1. monoclinic Nb2TaSiGe5 [C2], -2.4% equibiaxial strain in (001): DFT (LDA) computed band gap 0.00 eV
2. Nb4W2Ta3 [P-3m1]: PET-OMat-S (machine-learned potential) (remark: without LO-TO splitting) highest zone-center phonon 197 cm⁻¹
3. orthorhombic Y2Au3Si [Pmm2], +1% equibiaxial strain in (100): DFT-r2SCAN (remark: doubtful) energy relative to the unstrained cell 3.510 meV/atom
4. MnFe6Ge6 [P6/mmm]: DFT-r2SCAN density of states within about 0.4 eV of the Fermi level 0.449 states/eV per atom, spin polarisation near the Fermi level -21.95 %, largest spin moment on one atom 3.943 μB
5. trigonal RaMgAsH [P3m1]: DFT-PBEsol lowest optical phonon at the zone centre (negative if imaginary) 89.04 cm⁻¹
6. P2Se3 [P-3m1]: rev-vdW-DF2 elastic constant C44 9.13 GPa, Poisson's ratio (Hill average) 0.277
7. tetragonal MnCoGa [I4mm]: rMS-RPBEl computed band gap 0.00 eV
8. triclinic C6H2B2Cl2Se4 [P-1]: HSE06+D3(BJ) (remark: doubtful: it includes the strain energy of another functional's geometry) formation energy -0.09 eV per atom
9. monoclinic YNaSn2S4 [P2/m]: DFT-r2SCAN (remark: doubtful) electron effective mass 0.39 electron masses
10. Ni6Mn5Fe [C2/m]: DFT-PBEsol (remark: doubtful) lattice constant a 8.585 Å, lattice constant b 4.957 Å, lattice constant c 7.359 Å, density 8.826 g/cm³, mean distance to the nearest neighbour 2.454 Å, β of the conventional cell 124.9 °
11. monoclinic Ca5S4Se [C2/m]: DFT-HSE06 computed smallest direct gap 3.740 eV
12. TiOCl [Pmmn], -1.5% uniaxial strain along [010]: r²SCAN+D3(BJ) lattice constant a 3.244 Å, lattice constant b 3.929 Å, lattice constant c 7.489 Å, density 3.456 g/cm³, mean distance to the nearest neighbour 2.113 Å, shortest distance from Ti to its first shell of neighbours 1.968 Å; vs experiment: TiOCl (Pmmn): a = 3.354 Å (295 K, powder X-ray Rietveld refinement, on the paper's own axes); unstrained TiOCl (FeOCl type, Pmmn): density = 3.14 g/cm³ (293 K, pycnometry)